Task: estimate the DFT (r2SCAN) result for AlPdRhSc (space group F-43m).
Answer: atomic volume 15.4 Å^3/atom

Task: estimate the DFT (r2SCAN) result for Mg3Sb (space group I4/mmm).
Answer: atomic volume 22.7 Å^3/atom

Task: estimate the r²SCAN+rVV10 result for SrPt3Bi3 (space group P63/m).
Answer: atomic volume 25.3 Å^3/atom

Q: What does r²SCAN+rVV10 give for C7H12Cl3NO4 (space group P-1)?
A: The atomic volume is 10.3 Å^3/atom.

Q: What does r²SCAN+U+rVV10 give for Cl8Co2RbSn (space group R-3)?
A: The atomic volume is 26.0 Å^3/atom.

Q: What does r²SCAN+U give for Ni2O4Zn (space group Cm)?
A: The atomic volume is 9.9 Å^3/atom.

Task: estimate the DFT (r2SCAN) result for O10Re2Y3 (space group C2/m).
Answer: atomic volume 12.0 Å^3/atom

When C16H20N2O8 (P-1) is measured, the volume is 8.92 Å³/atom (293 K, diffraction).
Q: What does r²SCAN+rVV10 give for C16H20N2O8 (space group P-1)?
A: The atomic volume is 8.4 Å^3/atom.

Q: What does DFT (r2SCAN) give for Cu3PdTi2 (space group C2/c)?
A: The atomic volume is 13.6 Å^3/atom.

Task: estimate the r²SCAN+rVV10 result for Bi4La3Y (space group Cmmm).
Answer: atomic volume 35.1 Å^3/atom

Task: estimate the DFT (r2SCAN) result for Mo8V (space group I4/mmm).
Answer: atomic volume 15.4 Å^3/atom

Q: What does DFT (r2SCAN) give for MgMn6P4 (space group P-6m2)?
A: The atomic volume is 12.8 Å^3/atom.

Q: What does DFT (r2SCAN) give for Au2AgGe (space group Fm-3m)?
A: The atomic volume is 17.8 Å^3/atom.

Task: estimate the r²SCAN+rVV10 result for CaHgNaSb (space group F-43m).
Answer: atomic volume 26.5 Å^3/atom

Q: What does r²SCAN+rVV10 give for C22H20N4O6 (space group P-1)?
A: The atomic volume is 9.4 Å^3/atom.

Q: What does DFT (r2SCAN) give for BiCaPd14 (space group P4/mmm)?
A: The atomic volume is 15.9 Å^3/atom.

Task: estimate the r²SCAN+rVV10 result for As2Ba3BiNa3 (space group P-62m).
Answer: atomic volume 31.7 Å^3/atom

Task: estimate the DFT (r2SCAN) result for GeLaRh2Si (space group I4mm).
Answer: atomic volume 18.1 Å^3/atom

Task: estimate the DFT (r2SCAN) result for SrCaTi2N4 (space group P4mm).
Answer: atomic volume 14.0 Å^3/atom

Q: What does DFT (r2SCAN) give for Sr5Zn (space group P4/mmm)?
A: The atomic volume is 46.5 Å^3/atom.

Task: estimate the DFT (r2SCAN) result for C6Hf5Zr (space group C2/m).
Answer: atomic volume 12.6 Å^3/atom

Task: estimate the DFT (r2SCAN) result for Cu2DyGdO2S2 (space group P4mm).
Answer: atomic volume 15.2 Å^3/atom

In the lab, C11H9ClN2 (P-1) shows a volume of 10.29 Å³/atom (119 K, diffraction).
Task: estimate the r²SCAN+rVV10 result for C11H9ClN2 (space group P-1).
Answer: atomic volume 9.8 Å^3/atom

Task: estimate the DFT (r2SCAN) result for FeGeRh2 (space group P4/mmm).
Answer: atomic volume 13.6 Å^3/atom

Q: What does DFT (r2SCAN) give for In2LaPb (space group P4/mmm)?
A: The atomic volume is 28.1 Å^3/atom.

Q: What does DFT (r2SCAN) give for CaMgSi2 (space group Pnma)?
A: The atomic volume is 21.0 Å^3/atom.

Task: estimate the DFT (r2SCAN) result for Ba2MgRh4Sb3 (space group P-4m2).
Answer: atomic volume 22.8 Å^3/atom

Task: estimate the DFT (r2SCAN) result for In6TiZr5 (space group Immm).
Answer: atomic volume 21.5 Å^3/atom

Task: estimate the DFT (r2SCAN) result for Ta2VMo6 (space group C2/m).
Answer: atomic volume 15.8 Å^3/atom

Q: What does r²SCAN+rVV10 give for KNaZrS3 (space group C2/c)?
A: The atomic volume is 25.9 Å^3/atom.

Task: estimate the DFT (r2SCAN) result for La2Cu4AuSi3 (space group P-4m2).
Answer: atomic volume 17.7 Å^3/atom

Q: What does DFT (r2SCAN) give for HfTi5Ru4 (space group P4/mmm)?
A: The atomic volume is 15.4 Å^3/atom.